First-principles data

Calculations on ZrV₆P₄ (space group P6̄m2) with r²SCAN yield a formation energy from the elements of -0.96 eV atom⁻¹. Calculations on RbSrCl₃ (space group R3̄) with HSE yield a computed electronic band gap of 6.60 eV. Calculations on CaMnGeO₄ (space group Pnma) with r²SCAN+U yield an energy lowering from the trial's own spin structure to the most stable one found, whether collinear or non-collinear of 0.0 meV per magnetic atom, an energy lowering due to spin noncollinearity with the structure frozen of 0.0 meV per magnetic atom, a stabilisation energy of non-collinear magnetic order with respect to the lowest-energy collinear order of 0.0 meV per magnetic atom, a noncoplanar stabilization energy relative to the most stable coplanar or collinear spin configuration of 0.0 meV per magnetic atom, an energy of the FM state above the lowest magnetic order (collinear or noncollinear) of 4 meV per magnetic atom and a magnetisation with non-collinear order allowed of 0.00 T. Calculations on LiCu₂SbS₄ (space group I4̄2m) with r²SCAN+rVV10 yield a total magnetic moment per atom of 0.00 μB per atom. Calculations on Rb₃(CO₃)F (space group R3̄c) with r²SCAN+rVV10 yield a formation energy from the elements of -2.17 eV atom⁻¹. Experiment gives BaLa2S4 (Th3P4 type, I-43d) a density of 5.09 g/cm³ (X-ray density). With HSE, we obtain for BaLa₂S₄ (space group I4̄2d) a computed minimum direct band gap of 3.05 eV, a volumetric mass density of 5.07 g/cc and an energy above the lowest-energy combination of other phases of 24 meV/atom. Calculations on VW₃ (space group Fm3̄m) with isotropic Eliashberg theory in r²SCAN yield a r2SCAN superconducting transition temperature from isotropic Eliashberg theory of 0.0 K. With HSE, we obtain for Cr₂Ta₂O₁₁ (space group R3̄m) a formation energy from the elements of -2.10 eV atom⁻¹. Calculations on Sr₃B₂N₄ (space group Pm3̄m) with r²SCAN yield a V/N of 16.5 Å^3/atom. Calculations on Mg₃Ni (space group P4₂/mnm) with r²SCAN yield a total magnetic moment per atom of 0.00 μB per atom. Calculations on ZrNF (space group P21/c) with r²SCAN yield a modulus of rigidity of 66 GPa and an E of 173 GPa. Experimentally, SbO(PO4) (C2/c) has a volume of 12.35 Å³/atom (diffraction). Calculations on SbO(PO₄) (space group C2/c) with r²SCAN yield a V/N of 12.5 Å^3/atom.